Computed values

Pt2Au3 (space group R-3m), +2% biaxial strain in the (0001) plane, other dimensions held by r2SCAN → lowest optical phonon frequency at Γ (imaginary shown as negative) 29.02 cm^-1
Sr4AsSbBr2 (space group P2/m, no. 10) by r2SCAN → average electron effective mass 0.35 m_e
TaZrWMo (space group P4mm, no. 99) by HSE06 → ΔH_f 0.08 eV per atom
W2PtNi (space group Pmm2, no. 25) by PBEsol → lowest optical phonon frequency at Γ (imaginary shown as negative) 83.97 cm^-1, electron-phonon coupling parameter 0.322, electron mean free path at 300 K 6.103 nm
Ba4As2BrI (space group R-3m, no. 166) by r2SCAN → static ε_r 12.6
WNi2Al (space group P63/mmc, no. 194) by LDA → electronic density of states near the Fermi level (within about 0.2 eV) 0.741 states/eV per atom
Heusler MnCo2Sn, -1.5% (001) biaxial strain by r2SCAN → calculated E_g 0.00 eV
Cs2TiCl4Br2 (space group C2/m, no. 12) by PET-OMAD-S (machine-learned potential) (remark: without LO-TO splitting) → maximum zone-center phonon frequency (no LO-TO splitting) 321 cm^-1
Sc2HfIr2 (space group P-3m1), +2.25% uniaxial strain along [11-20] by r2SCAN → electronic density of states near the Fermi level (within about 0.2 eV) 0.567 states/eV per atom, strain energy 4.377 meV per atom, stress along the uniaxial loading direction (positive for tension) 3.104 GPa
infinite-layer SrCuO2 (space group P4/mmm), -0.8% biaxial strain in the (001) plane by PBEsol+DMFT → largest long-lived d-shell local moment in the paramagnetic state 0.165 μB, maximum instantaneous local moment of a d shell 0.755 μB, quasi-particle mass in units of the bare band mass 1.630
Ra2YBiO6 (space group C2/m, no. 12) by DSH → calculated smallest direct gap 4.941 eV
Lu2Hf2O5Se2 (space group I4/mmm, no. 139) by r2SCAN+D3(BJ) (remark: without LO-TO splitting) → maximum zone-center phonon frequency (no LO-TO splitting) 865 cm^-1
Al4AsP3 (space group Pmm2, no. 25) by MACE-MPA-0 (machine-learned potential) → bulk modulus B_0 94 GPa
CrB-type YSi by HSE06 → electronic density of states near the Fermi level (within about 0.2 eV) 0.420 states/eV per atom, Fermi-surface average of v_F 5.525 10⁵ m/s
Cr2MoFe (space group R-3m, no. 166) by PBEsol → bulk modulus B_0 251 GPa
PbTi2SnO6 (space group Amm2, no. 38) by mBEEF (remark: doubtful) → hole effective mass (harmonic mean over directions) 0.790 m_e
CdI2-type HfS2, +3% axial strain in the [1-100] direction by LDA → calculated E_g 0.59 eV; vs experiment: unstrained HfS2 (1T, CdI2-type, P-3m1): band gap = 1.99 eV (300 K, optical absorption)
C2Si3 (space group Cm, no. 8) by LAK → electronic density of states near the Fermi level (within about 0.4 eV) 0.200 states/eV per atom
Mg3InAlS6 (space group R3m, no. 160) by LDA → hole effective mass (harmonic mean over directions) 0.626 m_e
BaPdCuGa (space group R3m, no. 160) by PBEsol (remark: without LO-TO splitting) → maximum zone-center phonon frequency (no LO-TO splitting) 210 cm^-1
YIn (space group Cmcm, no. 63) by PBEsol → lowest optical phonon frequency at Γ (imaginary shown as negative) 68.27 cm^-1
CaPdBi (space group F-43m, no. 216) by rSCAN → electronic density of states near the Fermi level (within about 0.2 eV) 0.684 states/eV per atom, Fermi-surface average of v_F 4.965 10⁵ m/s
BeCuSn2As4 (space group I-42m) by PBEsol → second-order elastic constant C33 84.92 GPa, second-order elastic constant C44 31.20 GPa, ν_H 0.342, polycrystalline P-wave velocity 4.224 km/s, aggregate shear-wave velocity V_S 2.071 km/s, θ_D^el 244.6 K
Na3LaO3 (space group Pm-3m, no. 221) by r2SCAN → calculated smallest direct gap 1.347 eV